First-principles data

crystal, symmetry, system, method, remark, volume per atom [Å³/atom], experiment
InAs (indium arsenide), -, under uniaxial strain of +2% in the [111] direction, LDA, -, 27.6, unstrained InAs (F-43m): volume = 27.79 Å³/atom (diffraction)
Al (aluminum), -, external pressure of 16 GPa, r²SCAN, -, 13.9, Al (Fm-3m) at ambient pressure: volume = 16.41 Å³/atom (diffraction)
InAlO3, R3c, -1% biaxial strain in the (0001) plane, PBE, -, 10.4, -
MnCoPdNi intermetallic, Pmmm, ε_biax = -1% in the (100) plane, PBE, -, 12.6, -
AlSb (aluminum antimonide), -, -, WC, -, 29.1, volume = 28.86 Å³/atom (diffraction)
BiScO3 (bismuth scandate), R3c, -, CHGNet 0.3.0 (machine-learned potential), -, 14.0, BiScO3 (C2): volume = 13.73 Å³/atom (diffraction)
Na2HgFeF7, Ima2, -, PBE+U, -, 15.5, -
ZrFe6Si6 (zirconium iron silicide), P6/mmm, -, PET-OMat-S (machine-learned potential), -, 12.3, -
TiWN2 (titanium tungsten nitride), P4/mmm, -, AM05, -, 9.6, -
Sc3LaO6, R3, -, RPBE, -, 13.3, -
Ba2TiSnO6 (barium titanium tin oxide), P4/mmm, ε_biax = -0.5% in the (001) plane, CHGNet 0.3.0 (machine-learned potential), -, 13.8, -
La2Y2Ni3O10, I4/mmm, -, PBE+U, -, 11.8, -
HfNbAlC, P-6m2, P-6m2 order with 0% unlike pairs, MACE-MPA-0 (machine-learned potential), -, 15.7, -
Cd3HgS4, P3m1, -, PBEsol, -, 25.0, -
δ-tungsten mononitride, P-6m2, -, PBE, -, 10.4, volume = 10.23 Å³/atom (diffraction)
Fe5Co2 intermetallic, Fmmm, ε_biax = -2.4% in the (001) plane, PET-OMat-S (machine-learned potential), -, 11.0, -
ZrVMn intermetallic, Imma, under uniaxial strain of +1.5% in the [010] direction, PBE, -, 15.5, -
4H-silicon carbide, P63mc, ε_biax = +1.6% in the (11-20) plane, EDIP (force field), -, 10.6, unstrained SiC (R3m): volume = 10.33 Å³/atom (diffraction)
KNaH2S2, Pm, -, MACE-MPA-0+D3(BJ) (machine-learned potential), doubtful: it relaxed to a cell whose proportions differ from the given one's by over 8%, 20.1, -
InGaAl2O6 (indium gallium aluminum oxide), R3, under uniaxial strain of -1% in the [0001] direction, PET-OMAD-S (machine-learned potential), -, 9.8, -
V2O5, I4/mmm, -, PBE, -, 15.6, "V2O5 (Pmmn): volume = 12.80 Å³/atom (292 K, diffraction)"
CsGa7, R-3m, -3% uniaxial strain along [1-100], PBEsol, -, 22.7, unstrained CsGa7 (R-3m): volume = 22.97 Å³/atom (diffraction)
ErCoSi (erbium cobalt silicide), Pnma, -, PBE, -, 16.3, -
Li4RuIrO6 (lithium ruthenium iridium oxide), C2, -, PET-OMat-S+D3(BJ) (machine-learned potential), -, 8.8, -